First-principles data

Compound & Symmetry & Case & Method & Result & observed \\
\hline
KNa2BO3 & No. 59 & - & GGA-PBE & volume 13.9 Å3/atom & volume 13.45 Å³/atom (diffraction) \\
calcium indium nitride Ca2InN & No. 63 & - & GGA-PBE & total magnetic moment per atom 0.00 μB per atom & - \\
cobalt hafnium selenide CoHf3Se8 & No. 164 & - & the learned potential PET-OMATPES, at its own relaxed structure and not DFT's & MLIP-relaxed volume 24.50 Å3/atom; formation energy ΔEf predicted by a machine-learned interatomic potential (MLIP) for its own relaxed structure -1.163 eV per atom; ΔE_hull from MLFF-only structural relaxation 93 meV atom⁻¹ & - \\
yttrium copper iron oxide Y4CuFe3O12 & No. 2 & - & r2SCAN+U & total magnetic moment per atom 0.15 μB per atom & - \\
La8Ni2Sb5 & P1 & no spin & r²SCAN & ΔEf -1.06 eV per atom & - \\
scandium titanium aluminum silicide ScTiAl4Si2 & No. 115 & no spin & GGA-PBE & volume 15.7 Å3/atom & - \\
thallium nickel chloride TlNiCl3 & No. 166 & - & r2SCAN+U+rVV10 & ρ 5.34 g/cm^3; decomposition energy (negative if stable) 7 meV atom⁻¹ & - \\
Y3CHSe2 & P63/mmc & - & DD-r2SCANH with spin-orbit coupling & computed band gap 1.49 eV & - \\
NaCrP2S6 & No. 13 & - & GGA-PBE & volume 24.8 Å3/atom & - \\
potassium tungsten molybdenum telluride K2W3Mo3Te6 & No. 6 & no spin & r2SCAN+rVV10 & volume 39.4 Å3/atom & - \\
Co3Sb4O6F6 & No. 217 & - & r²SCAN & bipolar energy splitting 0.00 eV & - \\
LiFe2O3 & P-1 & - & r2SCAN+U & max. atomic moment 3.95 Bohr magnetons; μ0M 0.00 T; min(E_non-FM) − EFM -43 meV per magnetic atom & - \\